DFT results

Compound & Symmetry & Theory & Atomic volume [Å³/atom] & experiment \\
\hline
ordered Si$_{0.5}$Sn$_{0.5}$ & #44 & DFT (PBE) & 29.4 & - \\
ordered Sn$_{0.5}$Ge$_{0.5}$O$_{2}$ & #65 & DFT (PBE) & 11.3 & - \\
B2 FeCo & - & DFT (PBEsol) & 11.1 & volume 11.66 Å³/atom (diffraction) \\
Li$_{4}$InVO$_{6}$ & #8 & PBE+U & 12.3 & - \\
TaSTe & R3m & DFT-LDA & 21.7 & - \\
TiSnSi$_{2}$O$_{8}$ & #156 & rigid-ion Morse (force field) & 21.3 & - \\
ordered Ti$_{0.4}$Zr$_{0.6}$N & #71 & PET-OMat-S (machine-learned potential) & 11.2 & - \\
InAuCuSb & P3m1 & PET-OMat-S (machine-learned potential) & 21.2 & - \\